| compound | space group | case | method | remark | result | measured |
|---|---|---|---|---|---|---|
| Rh₂SrGe₂(001) surface | No. 139 | slab: large | r²SCAN | - | r²SCAN adsorption energy of CO -0.883 eV | - |
| γ-GaSe | - | - | r2SCAN+rVV10 | - | ρ_calc 5.02 g/cm^3; E_compound − E_competing phases -91 meV per atom; cohesive energy of the solid 3.53 eV atom⁻¹ | GaSe (hexagonal): density 5.03 g/cm³ (300 K) |
| La2Rh6P | Fm-3m | - | r²SCAN | - | incompressibility 158 GPa | - |
| Al₂Co | No. 225 | - | r²SCAN | - | ρ_calc 4.24 g/cm^3; E_compound − E_competing phases 251 meV per atom; cohesive energy of the solid 4.16 eV atom⁻¹; Fermi-level density of states 0.63 per eV per atom | - |
| TiHfBa₂O₆ | No. 225 | - | HSE | - | atomic volume 14 Å^3/atom | - |
| Fe₇Ge | No. 139 | - | r²SCAN | - | ρ_calc 7.93 g/cm^3; E_compound − E_competing phases 66 meV per atom; cohesive energy of the solid 4.55 eV atom⁻¹; Fermi-level density of states 0.50 per eV per atom | - |
| Sc₃O | No. 182 | - | r²SCAN | - | total magnetic moment per atom 0.0 μB/atom | - |
| ReCrBaO₆ | No. 149 | - | r²SCAN | - | atomic volume 15 Å^3/atom | - |
| Cd₂GeSiP₄ | No. 82 | Coᵢ | the study of a defect in DD-RSH-CAM (with r2SCAN's lattice and size correction) | - | DD-RSH-CAM donor ionization energy 0.25 eV; DD-RSH-CAM energy separation between the deepest defect level and the nearer of the VBM and CBM 0.96 eV | - |
| Co₉Si₄B₂ | No. 121 | - | r²SCAN | - | ρ_calc 7.39 g/cm^3; E_compound − E_competing phases -4 meV per atom; cohesive energy of the solid 5.25 eV atom⁻¹; Fermi-level density of states 0.28 per eV per atom | - |
| Cu2CdSnTeS3 | Cm | - | r²SCAN | - | ρ_calc 5.20 g/cm^3; E_compound − E_competing phases 39 meV per atom; cohesive energy of the solid 3.34 eV atom⁻¹ | - |
| HgMgTe₂ | No. 160 | - | r²SCAN | - | incompressibility 39 GPa | - |
| Ga₃Ni₄Ge | No. 146 | - | GGA-PBEsol | - | bulk resistivity at room temperature 13 μΩ·cm | - |
| Ag₃SbS₄ | No. 31 | Fᵢ | a hydrogen-like model (on r2SCAN's band mass) | a hydrogen-like estimate | acceptor transition level relative to the valence band maximum 0.09 eV; trap depth of the deepest defect level, relative to the nearest band edge 0.09 eV | - |
| NbTlOBr₄ | No. 5 | - | r2SCAN+rVV10 | - | enthalpy of formation -1.4 eV atom⁻¹ | - |
| Pd₆Mg₅Sc | No. 10 | - | r²SCAN | - | atomic volume 16 Å^3/atom | - |
| GaCd₂CuS₄ | No. 82 | - | DD-r2SCANH with spin-orbit coupling | - | minimum direct energy gap less the fundamental gap with the dielectric-dependent hybrid DD-r²SCANH 0.00 eV | - |
| Ni₆Nb₇(10-11) surface | No. 166 | - | r²SCAN | - | surface energy σ 2.6 J/m^2 | - |
| GaAlP₂O₈ | No. 5 | - | r²SCAN | - | total magnetic moment per atom 0.0 μB/atom | - |
| Cu₂S | No. 96 | - | HSE | - | total magnetic moment per atom 0.0 μB/atom | - |
| Be2Sn2AsP3 | C2 | Cl on P's site | the study of a defect in HSE06 (with r2SCAN's lattice and size correction) | - | donor level below the CBM (HSE06) 1.07 eV; HSE06 defect acceptor level above the VBM 1.12 eV; deepest defect level from the nearest band edge (HSE06) 0.40 eV | - |
| ScZr4N5 | Immm | - | r²SCAN | - | shear modulus of elasticity 165 GPa; E 407 GPa | - |
| Hf4BN2 | R-3m | - | r²SCAN | - | ρ_calc 12.78 g/cm^3; E_compound − E_competing phases 70 meV per atom; cohesive energy of the solid 7.21 eV atom⁻¹; Fermi-level density of states 0.36 per eV per atom | - |
| orthorhombic In₂Ba₂O₅ | - | start: r²SCAN | G0W0 from r2SCAN | - | lowest direct r2SCAN+G0W0 bandgap 2.57 eV; offset of the smallest direct gap above the band gap in G0W0 starting from r2SCAN 0.00 eV | optical gap 2.94 eV (at an unstated temperature, by diffuse reflectance spectroscopy, on a polycrystal) |